Crystal	Space group	Case	Functional	Remark	Result	expt.
HfFeMg4	F-43m, No. 216	-	PBEsol	not the ground state	density of states within about 0.2 eV of the Fermi level 0.674 states/eV per atom; spin polarisation near the Fermi level -1.97 %; largest spin moment on one atom 2.609 μB	-
FeCoPtNi	Pmmm, No. 47	+1% biaxial strain parallel to (001)	PBEsol	-	longest distance from Fe to its first shell of neighbours 2.578 Å; strain normal to the (001) plane -1.016 %	-
ZrNbCoSi2	I-4m2	-	r²SCAN	-	volume 15.9 Å³/atom	-
Sc2HfNiCu2Al3	Amm2, No. 38	+3.6% biaxial strain parallel to (001)	r²SCAN	-	lattice constant a 3.790 Å; lattice constant b 12.17 Å; lattice constant c 6.540 Å; density 5.891 g/cm³; mean distance to the nearest neighbour 2.581 Å; shortest distance from Ni to its first shell of neighbours 2.482 Å	-
Ag2Sb2MnS6	C2/m, No. 12	-	HSE06	-	density of states within about 0.4 eV of the Fermi level 0.248 states/eV per atom; spin polarisation near the Fermi level 4.00 %; largest spin moment on one atom 4.527 μB	-
Hg7In	Fm-3m	-	HSE06	-	formation energy 0.00 eV/atom	-
NaNiTl2F6	I4/mmm, No. 139	lattice fixed to that of NaPdTl2F6	SOGGA	-	theoretical band gap 0.25 eV	-
AuPbBi	P3m1	-1% biaxial strain in the (0001) plane	MS0	doubtful	energy relative to the unstrained cell 1.163 meV/atom	-
Na2InGaTe4	Amm2	-	r²SCAN	-	energy relative to the I-42m order 6.685 meV/atom	-
C16H22Br6F2N2Pb	P-1, No. 2	-	r2SCAN+D3(BJ)	-	theoretical smallest direct gap 1.325 eV	-
NbWS4	P2/m, No. 10	-	SevenNet-0 (machine-learned potential)	doubtful: it includes the strain energy of another functional's geometry	formation energy -0.88 eV/atom	-
Ge3Si6C	R3m, No. 160	-1% biaxial strain parallel to (0001)	r²SCAN	-	strain normal to the (0001) plane 0.385 %	-
Ca3In2O6	I4/mmm, No. 139	-	r2SCAN-L	-	median energy of the optical transitions 7.175 eV	-
CaAs	P-62m, No. 189	uniaxial strain ∥ [0001]: -1%	r²SCAN	-	mean transverse strain 0.174 %	-
NaGaSbH	P63mc	-	PBEsol	-	formation energy -0.23 eV/atom	-
SiBi4Se7	P-3m1, No. 164	-	mTASK	-	mean electron effective mass 0.22 m_e	-
ordered TiMnCoGa0.5Al0.5	P-4m2, No. 115	-	PBEsol	-	density of states within about 0.2 eV of the Fermi level 1.081 states/eV per atom; spin polarisation near the Fermi level -89.42 %; largest spin moment on one atom 0.890 μB; magnetocrystalline anisotropy (positive for an easy axis) 0.000 meV/atom; magnetocrystalline anisotropy per volume (positive for an easy axis) 0.003 MJ/m³; orbital moment of the most magnetic element 0.044 μB	-
Pd5Co2Sn	I4/mmm, No. 139	-	PBEsol	without LO-TO splitting	highest zone-center phonon frequency 239 cm-1	-
Mo4Pd4AgAu3	C2, No. 5	-	PET-OMat-S (machine-learned potential)	-	lowest optical phonon at the zone centre (negative if imaginary) -165.6 cm⁻¹	-
Hf2Ga3	Cmcm	-	r²SCAN	-	density of states within about 0.2 eV of the Fermi level 0.329 states/eV per atom	-
Ba2CaTaSe6	C2/m, No. 12	-	SevenNet-0 (machine-learned potential)	without LO-TO splitting	highest zone-center phonon frequency 226 cm-1	-
SrNi2In2	C2/m	-	PBEsol	-	theoretical band gap 0.00 eV	-
CaB6	Pm-3m	-	PBEsol	-	bulk modulus 153 GPa	bulk modulus = 170 GPa (powder, synchrotron XRD in a diamond anvil cell at room temperature)
NaBiTi2O6	R3, No. 146	+1.2% biaxial strain parallel to (0001)	r²SCAN	-	theoretical smallest direct gap 3.112 eV	unstrained Na0.5Bi0.5TiO3 (alloy, R3c): optical gap = 3.03 eV (ceramic, UV-visible)